With revTPSS, we obtain for D019 MoIr3 (uniaxial [1-100] strain of +3%) a mean atomic volume of 15 Å3/atom. Experiment gives unstrained MoIr3 (P63/mmc) a volume of 14.29 Å³/atom (diffraction). Calculations on Zr3PtS8 (space group P-3m1, trigonal) with HSE06+D3(BJ) yield a computed Eg of 1.3 eV. With DFT (PBEsol), we obtain for Lu4Sb2BiAs (space group R3m) (R3m order with 30% unlike pairs) a density of states N(E) averaged over approximately EF ± 0.4 eV of 0.183 states/eV per atom and an energy relative to the R-3m ordering with 40% unlike pairs of 0.572 meV per atom. With vdW-DF-cx, we obtain for RuBi4Br2 (space group I4/m, tetragonal) (under biaxial strain of +2% in the (110) plane) (remark: doubtful: the cells may differ in a second way, such as a distortion that only some of them made, so their differences needn't come from the stated change) a me* of 0.54 mₑ. Calculations on Mg2Co2Sn (space group P4/mbm, tetragonal) with PBEsol+DMFT yield a largest screened d-shell local moment in the paramagnetic phase of 0.284 Bohr magnetons, a max. instantaneous d moment of 1.357 Bohr magnetons and a QP mass enhancement of 1.522. With HSE12s, we obtain for zircon-type LuVO4 (space group I41/amd) a computed Eg of 4.8 eV. Experiment gives it a band gap of 3.79 eV (normal-incidence reflectance maximum). Calculations on Ba2LaCoO6 (space group Fm-3m, cubic) (under biaxial strain of -1% in the (001) plane) with DFT (PBEsol) yield a magnetic moment per atom of 0.2 Bohr magnetons per atom. Calculations on MoPF6 (space group R-3) with MGGAC yield a me* of 1.06 mₑ. Calculations on α-YSF (space group P4/nmm) with HSE06 hybrid DFT yield a computed minimum direct band gap of 2.237 eV, a GH of 59.12 GPa, a Young's modulus E in the Hill approximation of 150.9 GPa, a C11 of 187.6 GPa, a C12 of 77.66 GPa and a C13 of 75.35 GPa. Calculations on NpPt2Ge2 (space group I4/mmm, tetragonal) with r2SCAN meta-GGA (remark: not the ground state; doubtful: it relaxed to a cell whose proportions differ from the given one's by over 8%) yield a computed Eg of 0.0 eV. Calculations on TiAuAl (space group P6_3/mmc, hexagonal) (under biaxial strain of -0.75% in the (10-10) plane) with MS-PBEl yield a mean atomic volume of 16 Å3/atom. Calculations on Pd2NiSn4 (space group R-3m, rhombohedral) (uniaxial [1-100] strain of +1.5%) with r2SCAN meta-GGA yield a lattice parameter a of 4.249 angstrom, a mass density of 8.723 g/cm^3, an average nearest-neighbour interatomic distance of 2.640 angstrom and an average transverse strain of -0.561 %. Calculations on GaNbCN (space group P-6m2, hexagonal) with r2SCAN meta-GGA yield a formation energy from the elements of -0.2 eV per atom. Calculations on NbPtS2Te2 (space group P2/m) with r2SCAN+rVV10 (remark: doubtful: it relaxed to a cell whose proportions differ from the given one's by over 8%) yield a mean atomic volume of 24 Å3/atom. Calculations on fluorite-type PtSn2 (space group Fm-3m, cubic) (under biaxial strain of -1.5% in the (111) plane) with r2SCAN meta-GGA yield a density of states N(E) averaged over approximately EF ± 0.2 eV of 0.318 states/eV per atom, a ⟨vF⟩ of 9.009 10⁵ m/s, a strain energy Es of 3.048 meV per atom and an average in-plane stress (σxx + σyy)/2 (tensile > 0) of -1.540 GPa. Calculations on Sr6TeS4Se (space group C2/m, monoclinic) (under an applied pressure of 1.5 GPa) with DFT (PBEsol) (remark: doubtful) yield a me* of 0.39 mₑ. With SevenNet-l3i5 (machine-learned potential), we obtain for VSn2 (space group P6422) a formation energy from the elements of 0.2 eV per atom. Calculations on C26H12F2N2O4 (space group P2_1/c, monoclinic) with r2SCAN+D3(BJ)-ATM yield a mean atomic volume of 10 Å3/atom. Experiment gives it a volume of 10.64 Å³/atom (295 K, diffraction). With r2SCAN+rVV10, we obtain for MnGaSi (space group Pnma) a formation energy from the elements of -0.1 eV per atom. With DFT (PBEsol), we obtain for LuIn2 (space group P6/mmm, hexagonal) a mean atomic volume of 23 Å3/atom. Calculations on CsCr5Se8 (space group C2/m) (at 1 GPa) with DFT (PBEsol) yield a computed Eg of 0.0 eV. Calculations on AuRh7 (space group Fm-3m) with r2SCAN meta-GGA (remark: doubtful) yield a bulk modulus B0 of 261 GPa. With r2SCAN meta-GGA, we obtain for Au3Cd4 (space group I4/mmm, tetragonal) a mass density of 12.65 g/cm^3, an average nearest-neighbour interatomic distance of 2.888 angstrom, a lattice parameter a of 3.650 angstrom, a cell parameter along the c axis of 20.51 angstrom and an average nearest-neighbor distance at the 10-coordinate Cd site of 2.969 angstrom. Calculations on 6H-zinc monosulfide (uniaxial [11-20] strain of -3%) with Stillinger-Weber (force field) yield a mean atomic volume of 20 Å3/atom. Experimentally, unstrained ZnS (8-layer polytype, P63mc) has a volume of 19.71 Å³/atom (diffraction). With DFT (PBEsol), we obtain for Nb2MoWPt2Al10 (space group Fmm2, orthorhombic) (under an applied pressure of 5 GPa) a density of states N(E) averaged over approximately EF ± 0.4 eV of 0.434 states/eV per atom. Calculations on Fe5Ga2Si (space group I4/mmm, tetragonal) (under biaxial strain of +0.75% in the (001) plane) with SevenNet-0 (machine-learned potential) yield a mean atomic volume of 12 Å3/atom. Calculations on YCoNi3Sn6 (space group Cm, monoclinic) (under biaxial strain of -2% in the (001) plane) with r2SCAN meta-GGA yield a lattice parameter a of 9.165 angstrom, a cell length b of 9.284 angstrom, a cell parameter along the c axis of 6.740 angstrom, a mass density of 8.203 g/cm^3, an average nearest-neighbour interatomic distance of 2.547 angstrom and a shortest Y–X distance (X in the first shell) of 3.153 angstrom. Calculations on SrAuAl2Ge (space group I4mm) with PET-OMAD-S (machine-learned potential) yield a C44 of 45.96 GPa, a Poisson's ratio from the Hill-averaged bulk and shear moduli of 0.272, a longitudinal sound velocity vl (polycrystalline) of 4.272 km/s, a S-wave velocity of the polycrystalline material of 2.392 km/s and an elastic Debye temperature θD of 289.5 K. With DFT-LDA, we obtain for NiAg2CuIn2 (space group P3m1) (-3% biaxial strain in the (0001) plane) a density of states N(E) averaged over approximately EF ± 0.2 eV of 0.298 states/eV per atom. Calculations on Co5CuAl4 (space group P4/mmm, tetragonal) (under an applied pressure of 5 GPa) with r2SCAN meta-GGA yield a density of states N(E) averaged over approximately EF ± 0.2 eV of 0.546 states/eV per atom, a near-EF spin polarization of -53.19 % and a maximum spin magnetic moment on a single atom of 0.950 Bohr magnetons. Calculations on Y5NiSe4 (space group I4/m, tetragonal) with vdW-DF3-opt2 yield a mean atomic volume of 23 Å3/atom. With DFT (PBEsol), we obtain for Ti15Al6Bi2As (space group Fmmm) a mean atomic volume of 16 Å3/atom.